Computed values

calcite-type ScBO3
functional: r²SCAN
lattice thermal conductivity along a at 300 K by the Boltzmann equation in r2SCAN: 18.33 W/(m K)
lattice thermal conductivity along b at 300 K by the Boltzmann equation in r2SCAN: 18.33 W/(m K)
lattice thermal conductivity along c at 300 K by the Boltzmann equation in r2SCAN: 17.15 W/(m K)
free path beyond which half of the heat is carried at 300 K by the Boltzmann equation in r2SCAN: 32.9 nm
mean lattice thermal conductivity with one isotope of each element at 300 K by the Boltzmann equation in r2SCAN: 18.13 W/(m K)
share of the heat-carrying phonons' scattering that is by four-phonon collisions at 300 K by the Boltzmann equation in r2SCAN: 4.7 %
experiment: thermal conductivity 23 W/(m K) (along c, 300 K, absolute steady-state longitudinal heat flow)

Cs2PtS2 in Immm
functional: r²SCAN+rVV10
volume: 28.4 Å³ per atom